When Mg3Cd2Zn3Se8 in Cm (at 12 GPa) is calculated with DFT-r2SCAN, the mean electron mass is 0.18 m_e.
When Cu2CdSnS2Se2 in P1 (ordering with P1 symmetry, 50% of pairs unlike) is calculated with DFT-PBEsol, the energy of formation is -0.37 eV/atom.
We ran v2-sregTM on Fr3KBr4 in Cmmm (uniaxial [010] strain of -1.5%) and found that its mean electron mass is 0.37 m_e.
When ordered In0.125Ga0.375Al0.5N in R3m is calculated with DFT-PBEsol, the volume is 11.4 Å³/atom.
We ran DFT-HSE06 on Rh2CoNiAl4 in R-3m and found that its energy of formation is -0.90 eV/atom.
When Xe in Im-3m is calculated with rVV10, the volume is 55.2 Å³/atom.
When YPd2Pb2 in I4/mmm is calculated with PET-MAD-S 1.6 (machine-learned potential) (remark: doubtful: it relaxed to a cell whose proportions differ from the given one's by over 8%), the energy of formation is -0.38 eV/atom.
When TaPd6Al in P4/mmm (uniaxial [001] strain of +1%) is calculated with SG4, the volume is 14.6 Å³/atom.
When ScPt3Ge in P4mm is calculated with PET-OMat-S (machine-learned potential), the shear modulus (Hill average) is 50.51 GPa, the Young's modulus (Hill average) is 133.1 GPa, the elastic constant C11 is 191.6 GPa, the elastic constant C12 is 110.2 GPa, the elastic constant C13 is 73.92 GPa and the elastic constant C33 is 199.8 GPa.
We ran DFT-PBEsol on ordered Hg0.6Zn0.4S in I-4m2 (same cell size and shape as Cd3Zn2S5) and found that its median energy of the optical transitions is 4.247 eV.
We ran DFT-HSE06 on CuV2O6 in P-1 (uniaxial [001] strain of +1%) and found that its net moment is 0.11 μB/atom.
When ordered AlSb0.875As0.125 in Fmm2 is calculated with BLYP, the hole mass (harmonic mean over directions) is 0.187 m_e.
We ran DFT-HSE06 on LaAlF6 in Fm-3m (+2% [110] uniaxial strain, lateral dimensions fixed) and found that its calculated band gap is 9.16 eV.
We ran DFT-r2SCAN on W3Ag2Ni in P4/mmm (on the lattice of W3Ir2Ni) and found that its density of states within about 0.2 eV of the Fermi level is 0.947 states/eV per atom, its shear modulus (Hill average) is 88.37 GPa, its Young's modulus (Hill average) is 241.0 GPa, its elastic constant C11 is 381.1 GPa, its elastic constant C12 is 218.1 GPa and its elastic constant C13 is 271.1 GPa.
When Rb2KAg3Sb2 in R-3m (+1% isotropic strain within the (10-10) plane) is calculated with DFT-PBEsol (remark: doubtful), the hole mass (harmonic mean over directions) is 0.687 m_e.
We ran PBEsol+SOC on VPtSe2Te2 in P-3m1 and found that its calculated band gap is 0.00 eV.
We ran DFT-r2SCAN on BaPd2In5 in Immm and found that its density of states within about 0.2 eV of the Fermi level is 0.318 states/eV per atom.
We ran DFT-PBEsol on CaBi2TiO6 in R3 (at a pressure of 8 GPa) (remark: doubtful) and found that its hole mass (harmonic mean over directions) is 1.211 m_e.
When XeC2O4F2 in C2/m (at a pressure of 0.5 GPa) is calculated with PET-OMat-S+D3(BJ) (machine-learned potential), the volume is 17.7 Å³/atom.
When Ir3In4 in R-3m is calculated with DFT-PBEsol, the density of states within about 0.2 eV of the Fermi level is 0.478 states/eV per atom.
We ran MEAM (force field) on tetrataenite (NiFe) (uniaxial [110] strain of +0.75%) (remark: without LO-TO splitting) and found that its top optical phonon is 263 cm-1.
In experiments on SrC2 (I4/mmm), the volume is 19.09 Å³/atom (diffraction). When SrC2 in P-1 is calculated with WC, the volume is 18.6 Å³/atom.
When RbLiSe in P4/nmm (uniaxial [100] strain of +2.4%) is calculated with DFT-PBEsol, the lattice constant c is 7.370 Å, the density is 3.634 g/cm³, the mean distance to the nearest neighbour is 2.881 Å, the shortest distance from Rb to its first shell of neighbours is 3.377 Å, the longest distance from Rb to its first shell of neighbours is 4.046 Å and the mean transverse strain is -0.575 %.
When A15 V3Co (uniaxial [001] strain of -2%) is calculated with DFT-HSE06, the volume is 11.9 Å³/atom.
When NbPt5Pd2 in I4/mmm is calculated with DFT-PBEsol, the calculated band gap is 0.00 eV.
We ran DFT-HSE06 on BiAlCl6 in R-3 and found that its elastic constant C33 is 59.25 GPa, its elastic constant C44 is 28.73 GPa, its Poisson's ratio (Hill average) is 0.201, its longitudinal speed of sound in a polycrystal is 3.684 km/s, its transverse speed of sound in a polycrystal is 2.255 km/s and its elastic Debye temperature is 253.7 K.
When SrIn in Pm-3m is calculated with DFT (LDA) (remark: doubtful: it includes the strain energy of another functional's geometry), the energy of formation is -0.47 eV/atom.
When Y5Si2O12 in C2/m is calculated with DFT-PBEsol, the energy of formation is -3.35 eV/atom.
When La4PTe2O in P2/m is calculated with MACE-MPA-0 (machine-learned potential), the volume is 27.6 Å³/atom.
When Pb3SnCd2S6 in P-3m1 is calculated with DFT-r2SCAN, the hole mass (harmonic mean over directions) is 1.752 m_e.
We ran DFT-PBEsol on MnFePtNi in Pmmm (+0.75% biaxial strain in the (001) plane) and found that its net moment is 0.00 μB/atom.
We ran DFT-r2SCAN on SnV2O6 in C2/c and found that its calculated band gap is 0.44 eV.